First-principles data

- Tl5F3Br2 (C2/m): DFT-PBEsol (remark: doubtful) electron band mass 0.50 m_e
- Ag9In4 (P-43m), neutral Ag interstitial, 52-atom cell: DFT-HSE06 (remark: doubtful) DOS within ~0.4 eV of E_F 0.223 states/eV per atom
- intermetallic MnPdNiGa (I-4m2): DFT-PBEsol DOS within ~0.2 eV of E_F 0.336 states/eV per atom, Fermi-surface average of v_F 5.158 10⁵ m/s, spin polarization near E_F 11.26 %, G_Hill 62.56 GPa, isotropic Young's modulus in the Voigt–Reuss–Hill (VRH) scheme 167.7 GPa, C11 215.7 GPa
- RbKSn2Bi2 (P3m1), neutral Bi vacancy (site 1 of 2), 24-atom cell: BLYP largest local magnetic moment (spin contribution) 0.212 μB
- intermetallic Ti3Ga (Pm-3m): SG4 calculated bandgap 0.00 eV
- intermetallic TiRuRhIn (F-43m), (110) facet, 4.4 Å thick: DFT-PBEsol calculated bandgap 0.00 eV
- yttrium iron carbide (YFeC) (P42/mmc), Sr substitutional on Y, 1 in every 8 substituted: DFT-HSE06 (remark: doubtful) net spin magnetisation per cell 21.19 μB
- mercury zinc iron selenide (Hg3Zn5FeSe9) (P31m), mid pair: DFT-r2SCAN (remark: doubtful: the moment doesn't fit the electron count, so bands are partly filled on this k-mesh) net spin magnetisation per cell 8.177 μB, largest local magnetic moment (spin contribution) 3.506 μB
- intermetallic BaCu2Al, (10-10)-oriented slab, film thickness ~7 Å, plane indexed on the ordered lattice, Ag replacing the outermost Cu atoms: DFT-PBEsol electron work function 3.22 eV
- intermetallic V9W4 (R-3m): optPBE-vdW DOS within ~0.4 eV of E_F 0.918 states/eV per atom
- Heusler TiCu2Al, Zr substitutional on Ti, 1 in every 8 substituted: DFT (LDA) DOS within ~0.4 eV of E_F 0.439 states/eV per atom
- hafnium vanadium germanide (HfVGe) (Fmmm): SOGGA DOS within ~0.4 eV of E_F 0.579 states/eV per atom
- scandium chromium aluminum sulfide (ScCr2AlS6) (R3), Ga substitutional on Al, 1 in every 4 substituted: TPSSh calculated largest energy gap near the Fermi level 1.452 eV, calculated energy gap between occupied and unoccupied states 1.452 eV, net spin magnetisation per cell 24 μB, largest local magnetic moment (spin contribution) 2.999 μB
- intermetallic IrGa2 (P-62m), (10-10) facet, 18.4 Å thick: HISS calculated bandgap 0.00 eV
- CsRbMgMnF6 (Pmmm): PBEsol+U (remark: doubtful) hole effective mass (harmonic mean over directions) 1.775 m_e
- Cu2Sn2As2PSb (P1): DFT-r2SCAN mean separation ⟨d⟩ between arsenic and its 2 closest neighbors 2.369 Å
- intermetallic ScHfRuCo (P4mm): DFT-r2SCAN (remark: without LO-TO splitting) highest optical phonon frequency at Γ 281 cm^-1
- cadmium zinc selenide (Cd2ZnSe3) (P3m1), (11-20) facet, 10.5 Å thick: r²SCAN+rVV10 surface formation energy 0.45 J/m^2
- Rb2Cs2Au8AsP3 (C222): DFT-r2SCAN strong optical absorption onset E_onset at 10 μm⁻¹ 1.678 eV, reflectance R at λ = 589 nm 41.90 %, k (589 nm) 1.891, RI at 193 nm 1.525, k (193 nm) 1.114
- intermetallic LaSc2Ga4 (Immm), (001) facet, 8.8 Å thick: DFT-PBEsol DOS within ~0.2 eV of E_F 0.558 states/eV per atom
- K2TlInAu4I8 (P222): DFT-r2SCAN (remark: doubtful: two programs disagree under PBEsol) hole effective mass (harmonic mean over directions) 3.030 m_e
- molybdenum manganese fluoride (MoMnF5) (C2/c), neutral F-site vacancy (site 2 of 3), 28-atom supercell, elemental reference states: vdW-DF-C09 (remark: doubtful: it includes the strain energy of another functional's geometry) energy of formation 5.09 eV
- molybdic oxide-II (P21/m), Ge substitutional on Mo, 1 in every 8 substituted: rVV10 net spin magnetisation per cell 2 μB, largest local magnetic moment (spin contribution) 0.955 μB
- niobium metal, (111)-oriented slab, thickness: approx. 11 Å: DFT-HSE06 DOS within ~0.2 eV of E_F 0.544 states/eV per atom
- intermetallic Pd2CuAl4 (P4/mmm), Ge substitutional on Al, 1 in every 16 substituted: r²SCAN+SOC energy of substitution 1.06 eV
- HfZrCTe (P-3m1), (11-20) facet, 8.7 Å thick: DFT-HSE06 calculated bandgap 0.00 eV
- Ti2Sb2TeSe (Imm2): r²SCAN+rVV10 DOS within ~0.4 eV of E_F 0.276 states/eV per atom
- intermetallic YTi3Pd12 (P4/mmm), neutral interstitial B atom, 32-atom supercell, elemental reference states: DFT-r2SCAN energy of formation 0.78 eV
- niobium zinc aluminum carbide (Nb4ZnAlC2) (P-6m2): DFT-HSE06 DOS within ~0.4 eV of E_F 0.367 states/eV per atom
- AgPbSeF (P4/nmm), (100) surface, 12.3 Å film: DFT-PBEsol electron affinity (EA) 3.64 eV
- calcium gold silver nitride (Ca4AuAgN2) (Amm2): MS-PBEl (remark: doubtful: it includes the strain energy of another functional's geometry) ΔE_f -0.62 eV/atom
- NaSO4 (P-1): r²SCAN+D3(BJ) V/N 12.5 A^3/atom; vs experiment: volume = 12.66 Å³/atom (150 K, diffraction)